compound & symmetry & case & functional & remark & result & lab value \\
\hline
MoSSe & - & free-standing 2D crystal, parallel bilayer, S-on-Se stacking & DFT (LDA) & doubtful & ionisation energy 4.9 eV & - \\
MoSe$_{2}$ & - & free-standing 2D crystal, bilayer, parallel stacking, Se over Se & DFT (LDA) & - & adhesion energy between the two layers 0.084 J/m² & - \\
orthorhombic HfPdCdZn & Pmmm & - & DFT-PBEsol & doubtful: the average over energy may be far from the value at the Fermi level itself, and can even change the other way & density of states within about 0.4 eV of the Fermi energy 0.585 states/eV per atom & - \\
orthorhombic ordered AlSb$_{0.5}$As$_{0.5}$ & Pca2$_{1}$ & (2+2) SL & DFT-PBE & - & average distance from As to its 4 nearest neighbors 2.503 Å & - \\
ordered GaTe$_{0.5}$Se$_{0.5}$ & - & free-standing 2D crystal, 180°-twisted bilayer with Te in the hollow position & hybrid DFT (HSE06) & doubtful & electron affinity χ 4.2 eV & - \\
CrPCl & - & free-standing 2D crystal, bilayer, 180° twist, P on top of Cr & rev-vdW-DF2 & - & calculated E$_{gap}$ 0.0 eV & - \\
tetragonal TiSnO$_{4}$ & I$\bar{4}$m2 & (1+1) SL & RPBE & - & calculated E$_{gap}$ 2.3 eV & - \\
InGaAl2O6 & Cm & 1 + 1 superlattice & optB86b-vdW & - & electron effective mass 0.31 m_0 & - \\
TiN & - & - & DFT (r2SCAN) & - & volume per atom 10 Å³/atom & volume 9.49 Å³/atom (diffraction) \\
cubic ZrPdSn & F$\bar{4}$3m & - & RPBE & - & calculated E$_{gap}$ 0.5 eV & - \\
trigonal ZrSnSe$_{2}$S$_{2}$ & P3m1 & (4+4) SL & PBE+D3(BJ) & doubtful: the gap is so narrow that the bands may be inverted & electron effective mass 0.47 m_0 & - \\
LaLuGeI$_{2}$ & - & free-standing 2D crystal, parallel bilayer, I-on-Lu stacking & PET-OMAD-S+D3(BJ) (machine-learned potential) & - & adhesion energy between the two layers 0.418 J/m² & - \\
SbGaSe$_{2}$S & - & free-standing 2D crystal, bilayer, 180° twist, Se on top of S & PBE+D3 & - & calculated minimum direct band gap 1.147 eV & - \\
GeBrI & - & sheet, two layers, turned 180°, I over I & hybrid DFT (HSE06) & doubtful & electron affinity χ 4.2 eV & - \\
trigonal ordered Mo$_{0.5}$W$_{0.5}$S$_{0.5}$Se$_{1.5}$ & P3m1 & (2+2) SL & DFT (LDA) & - & directionally averaged hole effective mass (harmonic mean) 0.891 m_0 & - \\
tetragonal NaAgSe & P4/nmm & (1+1) SL & PBEsol+D3(BJ) & - & volume per atom 22 Å³/atom & - \\
trigonal ordered ZnSe$_{0.5}$S$_{0.5}$ & P3m1 & (4+4) SL & HSE06@PBE & - & calculated E$_{gap}$ 2.5 eV & - \\
tetragonal Li$_{2}$InAs & P4/mmm & - & DFT-PBEsol & - & ρ 4.872 g/cm³; mean nearest-neighbour (NN) spacing 2.763 Å; unit cell dimension a 3.181 Å; c lattice constant 6.860 Å; average distance from As to its 8 nearest neighbors 2.691 Å & - \\
Cr & Im-3m & - & DFT-PBE & - & density of states within about 0.4 eV of the Fermi energy 0.734 states/eV per atom; orientationally averaged unscreened plasma frequency 7.321 eV; bulk resistivity × MFP, directional mean 5.763 10⁻¹⁶ Ω m² & - \\
InS & - & free-standing 2D crystal, bilayer, one layer rotated by 180°, S directly above S & optB88-vdW & - & ionisation energy 6.5 eV & - \\
BiSbSTe$_{2}$ & - & free-standing 2D crystal, bilayer, 180° twist, Te on top of S & PBE+D3(BJ) & doubtful & electron affinity χ 4.3 eV & - \\
monoclinic PtRuNi$_{2}$Ge$_{4}$ & Pm & - & PET-OMat-S (machine-learned potential) & - & volume per atom 15 Å³/atom & - \\
tetragonal Ba$_{4}$BiSb & I4mm & (1+1) SL & SCAN & doubtful: it includes the strain energy of another functional's geometry & formation enthalpy -0.9 eV atom⁻¹ & - \\
monoclinic Mg$_{6}$SSe$_{5}$ & Cm & - & PET-MAD-S 1.6 (machine-learned potential) & - & bulk modulus K 49 GPa & - \\
Heusler Co$_{2}$MnSb & Fm$\bar{3}$m & - & DFT (r2SCAN) & - & density of states within about 0.4 eV of the Fermi energy 0.214 states/eV per atom; degree of spin polarisation around E$_{F}$ 87.92 %; largest atomic spin magnetic moment 3.660 μB & - \\
TiSSe & - & free-standing 2D crystal, parallel bilayer, Se-on-S stacking & PBE+D3(BJ) & - & density of states within about 0.2 eV of the Fermi energy 0.245 states/eV per atom; adhesion energy between the two layers 0.347 J/m² & - \\
trigonal Al$_{2}$NP & P3m1 & - & DFT-PBE & - & volume per atom 15 Å³/atom & - \\
orthorhombic TiNbTa$_{2}$Si$_{8}$ & C222 & (1+1) SL & DFT-PBE & - & formation enthalpy -0.5 eV atom⁻¹ & - \\
monoclinic ordered MnSTe$_{0.5}$Se$_{0.5}$ & Pm & (1+1) SL & DFT (LDA) & - & density of states within about 0.4 eV of the Fermi energy 0.577 states/eV per atom; degree of spin polarisation around E$_{F}$ -24.73 %; largest atomic spin magnetic moment 2.571 μB & - \\
HfCoNi & P-4m2 & 2 + 2 superlattice & DFT-PBEsol & - & magnetization M 0.1 μ_B/atom & - \\
PtSe2 & - & sheet, two layers, parallel, Se over a deeper Se & r2SCAN+rVV10 & - & electron affinity χ 4.7 eV & - \\
tetragonal ordered ZnS$_{0.5}$Te$_{0.25}$Se$_{0.25}$ & P$\bar{4}$m2 & (3+3) SL & HSE06@PBE & - & calculated E$_{gap}$ 1.9 eV & - \\